tetragonal CdPt$_2$Al in P4/mmm | SevenNet-l3i5 (machine-learned potential) | bulk modulus B 173 GPa
Pd3Cu3Sn2 in Pmmm, on the lattice of Ni3Cu3Sn2 | DFT-PBEsol | bulk modulus B 290 GPa
Ag2BeGeO4 in I-4, tetragonal | DFT-PBEsol | bulk modulus B 130 GPa
monoclinic La$_4$SnSbTe$_2$ in P2/m | DFT (r2SCAN) | bulk modulus B 53 GPa
Ti4PdCu in P4/mmm | DFT-PBEsol | bulk modulus B 147 GPa
rocksalt barium sulfide in Fm$\bar{3}$m | MACE-MPA-0 (machine-learned potential) | bulk modulus B 44 GPa [experimental value: bulk modulus 55.1 GPa (high-pressure X-ray diffraction)]
Ni7Cu2 in P-62m | MACE-MPA-0 (machine-learned potential) | bulk modulus B 176 GPa
hexagonal Zr$_4$B$_2$SbS in P$\bar{6}$m2 | DFT-PBEsol | bulk modulus B 140 GPa
Lu3IrO6 in R-3 | MACE-MPA-0 (machine-learned potential) | bulk modulus B 155 GPa
ZrTa7 in P4/mmm | EAM (force field) | bulk modulus B 184 GPa
orthorhombic Rb$_2$ZnS$_2$ in Ibam | PET-OMAD-S (machine-learned potential) | bulk modulus B 25 GPa
tetragonal MoRu$_5$Si$_4$ in P4/mmm | DFT-PBEsol | bulk modulus B 284 GPa